Simulation summary

Formula & Space group & System & Functional & Remark & Result & observed \\
\hline
ordered Sn$_{0.5}$Si$_{0.5}$O$_{2}$ & Cmmm & - & GW (G0W0@PBE) & - & calculated band gap 4.41 eV & - \\
Ti$_{4}$ZrHfN$_{6}$ & C2 & [001], [010] shear strain component = +1.12% & PBEsol & - & mean distance to the nearest neighbour 2.119 Å; shortest distance from N to its first shell of neighbours 2.087 Å; longest distance from N to its first shell of neighbours 2.235 Å & - \\
willemite-II silicon nitride & I$\bar{4}$3d & +0.75% uniaxial deformation along [111] & PBEsol & doubtful: the k-points may have missed a band edge, or a crossing of bands & mean electron effective mass 0.70 electron masses & Si3N4 (amorphous): electron mass 0.5 m_e (film, approximate value) \\
WSiC$_{2}$ & Cm & +1% uniaxial deformation along [100] & PBEsol & doubtful: the average over energy may be far from the value at the Fermi level itself, and can even change the other way & density of states within about 0.4 eV of the Fermi level 0.341 states/eV per atom & - \\
BaTiV2O8 & I-4m2 & - & SevenNet-l3i5 (machine-learned potential) & - & volume 14.2 Å³ per atom & - \\
MoWS4 & P-6m2 & +1.6% biaxial strain in the (0001) plane & GLLB-SC & - & mean electron effective mass 0.62 electron masses & - \\
MnCd$_{2}$Te$_{3}$ & Cm & - & PBEsol+U & - & net magnetic moment 0.00 μB per atom & - \\
SiGe & P3m1 & +2% uniaxial strain along [0001] & HSE06 & - & calculated band gap 0.98 eV & Si0.5Ge0.5 (alloy, amorphous): optical gap 1.43 eV (film, hydrogenated a-Si,Ge:H, about 50 at.% Ge, magnetron sputtered, Tauc plot) \\
indium & Im$\bar{3}$m & - & MS2 & - & volume 25.6 Å³ per atom & In (I4/mmm): volume 25.49 Å³/atom (diffraction) \\
Hg$_{3}$Cu & P6$_{3}$/mmc & - & PBE & doubtful: it includes the strain energy of another functional's geometry & energy relative to the Pm-3m structure -42.82 meV/atom & - \\
strontium iodide & Pnma & -1.5% uniaxial deformation along [100] & PBE & - & energy relative to the unstrained cell 0.565 meV/atom; uniaxial stress, positive in tension -0.254 GPa & - \\
SnTe & P63/mmc & - & LDA & doubtful: it includes the strain energy of another functional's geometry & energy relative to the Cmcm structure 21.37 meV/atom & - \\
NiPbC & F-43m & - & r²SCAN & without LO-TO splitting & highest zone-center phonon frequency 206 cm⁻¹ & - \\
half-Heusler PtTiGe & F$\bar{4}$3m & - & LDA & - & volume 17.0 Å³ per atom & - \\
Hf$_{2}$ZnMgO$_{6}$ & Pmc2$_{1}$ & - & PBE & - & density 7.866 g/cm³; mean distance to the nearest neighbour 2.045 Å; lattice constant a 7.876 Å; lattice constant b 5.346 Å; lattice constant c 5.442 Å; mean distance from the Hf site to its 6 nearest neighbours 2.094 Å & - \\
AlZn & Pm$\bar{3}$m & - & r²SCAN & - & density of states within about 0.2 eV of the Fermi level 0.336 states/eV per atom; mean Fermi velocity 17.65 10⁵ m/s & - \\